Fe2CoPd (R3m) was studied in EAM (force field), where its C$_{44}$ equals 44.34 GPa, its VRH Poisson's ratio equals 0.352, its longitudinal sound speed in the polycrystalline material equals 4.800 km/s, its polycrystalline transverse sound velocity equals 2.294 km/s and its Debye characteristic temperature from elastic data equals 330.8 K. Cd$_{2}$Zn$_{2}$S$_{3}$Se (P3m1) was studied in PET-OMat-S (machine-learned potential), where its C$_{44}$ equals 20.18 GPa, its VRH Poisson's ratio equals 0.322, its longitudinal sound speed in the polycrystalline material equals 4.287 km/s, its polycrystalline transverse sound velocity equals 2.197 km/s and its Debye characteristic temperature from elastic data equals 254.2 K. rock salt LaTe was studied in r²SCAN, where its C$_{44}$ equals 9.70 GPa and its VRH Poisson's ratio equals 0.323. fcc Rh was studied in GGA-PBE, where its C$_{44}$ equals 179.1 GPa, its VRH Poisson's ratio equals 0.255, its longitudinal sound speed in the polycrystalline material equals 6.107 km/s, its polycrystalline transverse sound velocity equals 3.504 km/s and its Debye characteristic temperature from elastic data equals 479.0 K. Measurements on Rh (Fm-3m) find a C44 of 184 GPa (single crystal), a Poisson's ratio of 0.26 (polycrystal, 295 K), a longitudinal speed of sound of 6190 m/s, or 6.19 km/s, a transverse speed of sound of 3470 m/s and a Debye temperature of 480 K (compiled low-temperature limit). VTa$_{5}$C$_{6}$ (P$\bar{3}$m1) was studied in PET-OMAD-S (machine-learned potential), where its C$_{44}$ equals 213.2 GPa, its VRH Poisson's ratio equals 0.270, its longitudinal sound speed in the polycrystalline material equals 6.222 km/s, its polycrystalline transverse sound velocity equals 3.495 km/s and its Debye characteristic temperature from elastic data equals 527.4 K. CoNiSn$_{4}$ (P4/mmm) was studied in MACE-MPA-0 (machine-learned potential), where its C$_{44}$ equals 24.85 GPa, its VRH Poisson's ratio equals 0.316, its longitudinal sound speed in the polycrystalline material equals 3.919 km/s, its polycrystalline transverse sound velocity equals 2.032 km/s and its Debye characteristic temperature from elastic data equals 248.6 K. Within PET-OMat-S (machine-learned potential), NiCu$_{5}$Al$_{2}$ (R$\bar{3}$m) is found to have a C$_{44}$ of 36.56 GPa, a VRH Poisson's ratio of 0.392, a longitudinal sound speed in the polycrystalline material of 5.032 km/s, a polycrystalline transverse sound velocity of 2.120 km/s and a Debye characteristic temperature from elastic data of 310.0 K. LuIn$_{2}$GaO$_{6}$ (R3) was studied in PET-MAD-S 1.6 (machine-learned potential), where its C$_{44}$ equals 69.05 GPa. ordered W$_{0.25}$Mo$_{0.75}$S$_{2}$ (P$\bar{6}$m2) was studied in PET-OMat-S+D3(BJ) (machine-learned potential), where its C$_{44}$ equals 13.03 GPa and its VRH Poisson's ratio equals 0.242. NiSi2 (Fm-3m) was studied in GGA-PBEsol, where its C$_{44}$ equals 75.62 GPa. Within GGA-PBEsol, TiN (Fm$\bar{3}$m) (fixed ZrN cell) is found to have a C$_{44}$ of 128.6 GPa, a VRH Poisson's ratio of 0.129, a longitudinal sound speed in the polycrystalline material of 6.843 km/s, a polycrystalline transverse sound velocity of 4.465 km/s and a Debye characteristic temperature from elastic data of 640.2 K. In the lab, unstrained TiN (B1, Fm-3m) shows a Debye temperature of 636 K (calorimetric, computed per mole of metal atoms only, low-temperature specific heat). In the lab, unstrained TiN (cubic, Fm-3m) shows a Poisson's ratio of 0.19. Within SevenNet-0 (machine-learned potential), LaY$_{4}$P$_{5}$ (R$\bar{3}$m) is found to have a C$_{44}$ of 53.01 GPa. ZrGeCSi (P3m1) was studied in PET-OMAD-S (machine-learned potential), where its C$_{44}$ equals 32.11 GPa, its VRH Poisson's ratio equals 0.323, its longitudinal sound speed in the polycrystalline material equals 5.672 km/s, its polycrystalline transverse sound velocity equals 2.902 km/s and its Debye characteristic temperature from elastic data equals 368.5 K. RhCo (P$\bar{6}$m2) was studied in MACE-MPA-0 (machine-learned potential), where its C$_{44}$ equals 97.79 GPa, its VRH Poisson's ratio equals 0.280, its longitudinal sound speed in the polycrystalline material equals 6.053 km/s, its polycrystalline transverse sound velocity equals 3.346 km/s and its Debye characteristic temperature from elastic data equals 473.4 K. Within r²SCAN, NbZr$_{3}$O$_{8}$ (I4/mmm) is found to have a C$_{44}$ of 72.05 GPa, a VRH Poisson's ratio of 0.315, a longitudinal sound speed in the polycrystalline material of 8.061 km/s, a polycrystalline transverse sound velocity of 4.191 km/s and a Debye characteristic temperature from elastic data of 631.4 K. NbMo (Pm$\bar{3}$m) was studied in GGA-PBEsol, where its C$_{44}$ equals 66.97 GPa, its VRH Poisson's ratio equals 0.332, its longitudinal sound speed in the polycrystalline material equals 6.041 km/s, its polycrystalline transverse sound velocity equals 3.030 km/s, its Debye characteristic temperature from elastic data equals 399.4 K and its intraband plasma frequency ω$_{p}$ (isotropic average) equals 8.218 eV. In the lab, Nb0.5Mo0.5 (alloy, bcc, Im-3m) shows a Debye temperature of 380 K (calorimetric). Within SevenNet-0 (machine-learned potential), Sr$_{2}$SnNbO$_{6}$ (P4/mmm) is found to have a C$_{44}$ of 52.73 GPa. WS$_{3}$ (P4/nmm) was studied in PET-OMAD-S (machine-learned potential), where its C$_{44}$ equals 0.96 GPa and its VRH Poisson's ratio equals 0.279. Within GGA-PBE, beta-NiAl is found to have a C$_{44}$ of 119.0 GPa. In the lab, it shows a C44 of 113 GPa (β2 (CsCl type), single crystal, 298 K). GeSSe (P3m1) was studied in PBE+D3(BJ), where its C$_{44}$ equals 10.99 GPa and its VRH Poisson's ratio equals 0.262. Within PET-OMat-S+D3(BJ) (machine-learned potential), MgSiN$_{2}$ (P3m1) is found to have a C$_{44}$ of 65.26 GPa. L12 ZrAl3 (Pm-3m) was studied in GGA-PBE, where its C$_{44}$ equals 73.16 GPa, its VRH Poisson's ratio equals 0.237, its longitudinal sound speed in the polycrystalline material equals 6.791 km/s, its polycrystalline transverse sound velocity equals 3.989 km/s and its Debye characteristic temperature from elastic data equals 509.3 K. In experiments on ZrAl3 (I4/mmm), the Poisson's ratio is 0.19 (single crystal) and the Debye temperature is 575 K (from elastic constants, from measured room-temperature elastic constants). MgLuIn$_{3}$Ga$_{3}$ (P$\bar{4}$m2) was studied in PET-OMat-S (machine-learned potential), where its C$_{44}$ equals 7.12 GPa. Ni3GeSi2 (Pmm2) was studied in MACE-MPA-0 (machine-learned potential), where its C$_{44}$ equals 85.18 GPa and its VRH Poisson's ratio equals 0.332. Fe$_{2}$Pt$_{2}$Ni$_{3}$ (I4/mmm) was studied in MACE-MPA-0 (machine-learned potential), where its C$_{44}$ equals 111.9 GPa, its VRH Poisson's ratio equals 0.315, its longitudinal sound speed in the polycrystalline material equals 4.929 km/s, its polycrystalline transverse sound velocity equals 2.560 km/s and its Debye characteristic temperature from elastic data equals 364.4 K. Within MACE-MPA-0 (machine-learned potential), PbSrNb2O6 (P4/mmm) is found to have a C$_{44}$ of 37.90 GPa, a VRH Poisson's ratio of 0.351, a longitudinal sound speed in the polycrystalline material of 5.972 km/s, a polycrystalline transverse sound velocity of 2.863 km/s and a Debye characteristic temperature from elastic data of 400.2 K. In4Se3S (P3m1) (P3m1 order with 0% unlike pairs) was studied in PET-OMat-S+D3(BJ) (machine-learned potential), where its C$_{44}$ equals 9.55 GPa, its frequency of the highest optical mode at Γ in the computed cell equals 266.0 cm⁻¹ and its energy relative to the P3m1 ordering with 17% unlike pairs equals -0.456 meV atom⁻¹. Within SevenNet-l3i5 (machine-learned potential), Cr3NiBi4 (P-3m1) is found to have a C$_{44}$ of 30.94 GPa, a VRH Poisson's ratio of 0.357, a longitudinal sound speed in the polycrystalline material of 2.993 km/s, a polycrystalline transverse sound velocity of 1.411 km/s and a Debye characteristic temperature from elastic data of 166.3 K. K2CdZnBi2 (P-6m2) was studied in r²SCAN (remark: doubtful), where its C$_{44}$ equals 9.54 GPa, its VRH Poisson's ratio equals 0.236, its longitudinal sound speed in the polycrystalline material equals 2.737 km/s, its polycrystalline transverse sound velocity equals 1.609 km/s and its Debye characteristic temperature from elastic data equals 161.3 K. Within SevenNet-l3i5 (machine-learned potential), Cu$_{3}$Co$_{2}$Ni (P4/mmm) is found to have a C$_{44}$ of 108.2 GPa. Within PET-OMat-S (machine-learned potential), Al2GaSb2As (P3m1) is found to have a C$_{44}$ of 26.71 GPa, a VRH Poisson's ratio of 0.254, a Vickers hardness (empirical model) of 4.491 GPa, a longitudinal sound speed in the polycrystalline material of 4.554 km/s, a polycrystalline transverse sound velocity of 2.616 km/s and a Debye characteristic temperature from elastic data of 284.3 K. ordered Cs$_{0.6}$K$_{0.4}$Cl (P4/mmm) was studied in PET-MAD-S 1.6 (machine-learned potential), where its C$_{44}$ equals 3.38 GPa.